Simulation summary

When CrPd5Te (space group P4/mmm) (at 8 GPa) is calculated with r2SCAN, the magnetic moment is 0.00 μB/atom.

We ran v2-sregTM on FeCoPd2 (space group P3m1) and found that its magnetic moment is 1.32 μB/atom.

When FeGa3La4O12 (space group P-1) is calculated with HSE06, the magnetic moment is 0.25 μB/atom.

We ran r2SCAN on Ce2CuRuSi2 (space group P-4m2) (biaxially strained by -1.5% in the (001) plane) and found that its magnetic moment is 0.44 μB/atom.

We ran HSE06 on Cu2DyPb (space group Fm-3m) and found that its magnetic moment is 1.23 μB/atom.

We ran vdW-DF-C09 on BaLa2MnS5 (space group I4/mcm) (spins ferromagnetic) and found that its magnetic moment is 0.56 μB/atom.

We ran r2SCAN on AlC3Ti5V (space group R3m) (ε = +1% along [0001], all other strain components zero) and found that its magnetic moment is 0.10 μB/atom.

When Co4Ni2Pd5Pt (space group P1) (P1 chemical order, 40% hetero-pairs) is calculated with r2SCAN, the magnetic moment is 0.96 μB/atom.

When Co3Pu4Y (space group I4/mcm) is calculated with PBEsol+SOC, the magnetic moment is 2.20 μB/atom.

We ran rev-vdW-DF2+SOC on MoMn3Te8 (space group R-3m) and found that its magnetic moment is 0.74 μB/atom.

When CuFe4Ta5 (space group P4/mmm) is calculated with PBEsol, the magnetic moment is 0.35 μB/atom.

We ran PBEsol on As2CrMn (space group Pmn21) (biaxially strained by +0.5% in the (100) plane) and found that its magnetic moment is 0.75 μB/atom.

When SrMn7O12 (space group Im-3) is calculated with LDA, the magnetic moment is 1.33 μB/atom.

We ran optB86b-vdW+U+SOC on NpBr4 (space group I41/amd) (+1.5% biaxial strain in the (100) plane) and found that its magnetic moment is 0.40 μB/atom.

We ran PBEsol on NpAsTe (space group P4/nmm) (+3% uniaxial strain along [001]) and found that its magnetic moment is 1.21 μB/atom.

When IrU (space group P21/c) (uniaxial [010] strain of +3%) is calculated with HSE06, the magnetic moment is 1.02 μB/atom. Experiment gives unstrained IrU (P21/c) a net moment of 0.25 μB/atom.